Computed values

| formula | symmetry | case | method | remark | WF [eV] | observed |
|---|---|---|---|---|---|---|
| epsilon-Cu3Sn | Pmmn | (100) surface, 8.5 Å film | r²SCAN+rVV10 | - | 4.73 | - |
| TaNb3O8 (tantalum niobium oxide) | Cmmm, orthorhombic | (010) surface, film thickness 7.0 Å | RPBE | - | 3.81 | - |
| LaFeGe3 (lanthanum iron germanide) | I4mm, tetragonal | (100) surface, film thickness 6.5 Å | DFT-PBEsol | - | 4.01 | - |
| hcp Cu | - | (10-10) surface, film thickness 6.6 Å | DFT-PBE | - | 4.65 | Cu (phase not stated): work function 4.65 eV (clean surface in vacuum) |
| FePTe3 | - | two-dimensional structure | DFT (LDA) | doubtful | 4.90 | - |
| Nb2GaC (niobium gallium carbide) | P6_3/mmc, hexagonal | (10-10) surface, film thickness 8.0 Å | DFT (LDA) | - | 4.43 | - |
| VWS2Se2 | - | Fe substitutional on W (Fe_W) in a sheet, 25% Fe-doped | DFT-PBEsol | doubtful | 5.68 | - |
| TaS2 | - | sheet | DFT-r2SCAN | - | 6.03 | - |
| layered LiMoO2 | R-3m, rhombohedral | (11-20) surface, film thickness 4.1 Å | DFT-PBEsol | - | 3.05 | - |
| intermetallic CsK4 | C2/m, monoclinic | (010) surface, film thickness 7.4 Å | WC | - | 0.91 | - |
| intermetallic TiW2 | C2/m, monoclinic | (100) surface, film thickness 15.7 Å | DFT-PBE | - | 3.68 | - |
| GdS (gadolinium sulfide) | Fm-3m, cubic | (110) surface, film thickness 3.9 Å | DFT-r2SCAN | not the ground state | 3.15 | - |
| B1 ZrN | - | (110) surface, film thickness 9.7 Å | DFT-PBEsol | - | 2.87 | ZrN (Fm-3m): work function 3.9 eV |
| PdNiGe2 (palladium nickel germanide) | Pmc2_1, orthorhombic | (010) surface, film thickness 18.0 Å | DFT-PBEsol | - | 4.38 | - |
| Cu2STe | P4mm | sheet, 2 layers | DFT-r2SCAN | doubtful | 6.29 | - |
| ScGe2SbSe5 | P3m1, trigonal | two-dimensional structure, 2 ML | rev-vdW-DF2 | doubtful | 6.40 | - |
| RuSe2 (ruthenium selenide) | Pnnm, orthorhombic | (100) surface, film thickness 7.4 Å | DFT-PBEsol | - | 4.91 | - |
| half-Heusler LuNiSb | F-43m, cubic | (110) surface, film thickness 8.7 Å | DFT-PBEsol | - | 3.69 | - |
| CsCl-type NiAl | - | (110) surface, film thickness 6.1 Å | DFT-PBE | - | 4.73 | work function 4.8 eV (single crystal, (110) face) |
| MoGeSi | Pmn2_1, orthorhombic | (100) surface, film thickness 6.8 Å | DFT (LDA) | - | 4.65 | - |
| FeSi2 | Fm-3m | (111) surface, 15.6 Å film | DFT-PBE | - | 4.94 | FeSi2 (Cmce): work function 4.7 eV (film, ultraviolet photoelectron spectroscopy) |
| Pt2GeSi | Pmn2_1, orthorhombic | (100) surface, film thickness 7.2 Å | DFT-PBEsol | - | 4.85 | - |
| CrSi (chromium silicide) | P2_13, cubic | (001) surface, film thickness 9.1 Å | DFT (LDA) | doubtful | 4.61 | CrSi (P213): work function 3.47 eV (298 K) |
| Fe3Ni2 | R-3m | (0001) surface, 8.1 Å film | DFT-PBEsol | - | 3.89 | - |
| ZrTaC2 (zirconium tantalum carbide) | P4/mmm, tetragonal | (110) surface, film thickness 4.6 Å | DFT-PBEsol | - | 3.03 | - |
| Sn4As3 (tin arsenide) | R-3m, rhombohedral | (10-11) surface, film thickness 3.5 Å | DFT-r2SCAN | - | 4.50 | - |
| BaPtSb (barium platinum antimonide) | P-6m2, hexagonal | (11-20) surface, film thickness 4.6 Å | DFT-r2SCAN | - | 3.59 | - |
| ScNbPS2 | R3m, rhombohedral | two-dimensional structure, layer number N = 1 | DFT-PBE | doubtful | 6.40 | - |
| VSe2 (vanadium selenide) | P-3m1, trigonal | two-dimensional structure, 4 ML | DFT-PBEsol | doubtful | 5.11 | VSe2 (P-3m1): work function 5 eV (film, 1 layer, 300 K, synchrotron photoemission) |
| Hf2ZrSe4Te2 | C2/m, monoclinic | two-dimensional structure, layer number N = 1 | DFT (LDA) | - | 5.20 | - |
| α-Ti | P6_3/mmc, hexagonal | (10-10) surface, film thickness 20.1 Å | DFT (LDA) | - | 3.93 | Ti (P63/mmc): work function 4.33 eV |
| HfPdSi (hafnium palladium silicide) | Pnma, orthorhombic | (010) surface, film thickness 3.9 Å | HSE03 | - | 4.48 | - |